DFT (PBE) run on BaSrTi2O6 [P4/mmm] finished: V/N = 12.7 Å³/atom
r2SCAN meta-GGA run on Y-124 (Cu4YBa2O8) (remark: doubtful: it includes the strain energy of another functional's geometry) finished: formation energy from the elements = -1.89 eV atom⁻¹
PET-MAD-S 1.6 (machine-learned potential) run on orthorhombic NbMoSi4 [Amm2, no. 38] (remark: doubtful: it relaxed to a cell whose proportions differ from the given one's by over 8%) finished: formation energy from the elements = -0.30 eV atom⁻¹
MACE-MPA-0 (machine-learned potential) run on alpha′-InAg3 finished: V/N = 19.0 Å³/atom; vs lab value: volume = 17.79 Å³/atom (diffraction)
DFT-LDA run on tetragonal ZnO [P4/mmm, no. 123] finished: V/N = 13.1 Å³/atom; vs lab value: ZnO (P63mc): volume = 11.80 Å³/atom (diffraction)
DFT (PBE) run on hexagonal NiCoPd [P-6m2, no. 187] finished: magnetic moment per atom = 0.97 Bohr magnetons per atom
DFT (PBEsol) run on orthorhombic TiZrHf2O8 [Cmmm, no. 65] finished: calculated minimum direct band gap = 2.613 eV
PBE0@PBE run on HfZrSe4 [Pmmn] finished: calculated bandgap = 1.86 eV